First-principles data

* YCu6Ge2 in P4/mmm, Ga substituting for Ge, 1 in 8: DFT (PBEsol) density of states within about 0.4 eV of the Fermi level 0.325 states/eV per atom
* As4SeS3Br4 in Cm, No. 8: rVV10 (remark: doubtful: the cell and its end members may not have kept one structure) energy of mixing from AsSBr and AsSeBr in the P21/m structure 1.059 meV/atom
* CsK4H5 in C2/m, No. 12, (010) facet, film thickness 8.1 Å: HSE06 hybrid DFT calculated smallest direct gap 3.340 eV
* CaScCu2Ga2 in P-3m1, No. 164, (11-20) facet, film thickness 8.6 Å: r²SCAN+D3(BJ)-ATM work function 4.03 eV
* Co2Pt2Cu in Imm2, (110) surface, 4.3 Å film: HSE06 hybrid DFT (remark: doubtful: the run may have ended in a false, metastable or unconverged electronic or spin state) work function 5.02 eV
* Hg2TeBr3 in P2_1/c, No. 14, indium replacing mercury (InHg) (4-fold site), doped with 6.25% indium: r²SCAN+D3(BJ) net spin moment of the cell 1 μB, largest spin moment on one atom 0.277 μB
* PbHgZn2Te4 in Pmm2, No. 25: CAM-B3LYP calculated widest gap near the Fermi level 3.559 eV, calculated gap between filled and empty levels 3.559 eV
* RbBeCl3 in Cmc21, (010) surface, 6.9 Å film: HSE06 hybrid DFT mean distance to the nearest neighbour 2.277 Å, distance between the film's outermost nuclei 3.848 Å, shortest distance between two atoms 1.975 Å
* MgTi2Mo in P4/mmm, No. 123, (110) facet, film thickness 4.5 Å: WC (remark: doubtful: it includes the strain energy of another functional's geometry) surface energy 1.90 J/m2
* CsCl-type PdAl, molybdenum replacing palladium (MoPd), substitution level 1/16: HSE06 hybrid DFT (remark: doubtful) substitution energy 1.88 eV
* CdZn3S4 in R3m, neutral Zn vacancy (site 1 of 3), 32-atom cell: r²SCAN+D3(BJ)-ATM calculated widest gap near the Fermi level 2.167 eV, calculated gap between filled and empty levels 0.000 eV; vs observed: Cd0.25Zn0.75S (alloy, P63mc): band gap 3.2 eV (film, optical absorption)
* Ru2GaB in C2/c, Pt substituting for Ru, 1 in 12: rev-vdW-DF2 (remark: doubtful: it includes the strain energy of another functional's geometry) substitution energy 0.21 eV
* CrRh2, (010)-oriented film, ~14 Å thick ({10-10} of the parent hexagonal lattice), outermost Rh replaced by Ir: HSEsol calculated band gap 0.00 eV
* GaAl2P3 in P3m1, No. 156: r²SCAN+D3(BJ) calculated widest gap near the Fermi level 1.893 eV, calculated gap between filled and empty levels 1.893 eV
* Ba2LaNbO6 in R-3, No. 148, molybdenum replacing niobium (MoNb), substitution level 1/4: DFT (PBEsol) net spin moment of the cell 0.999 μB, largest spin moment on one atom 0.659 μB
* Pd2ZnIn in P4/mmm, No. 123, mercury replacing indium (HgIn), substitution level 1/8: r²SCAN+SOC (remark: doubtful: it includes the strain energy of another functional's geometry) substitution energy 0.46 eV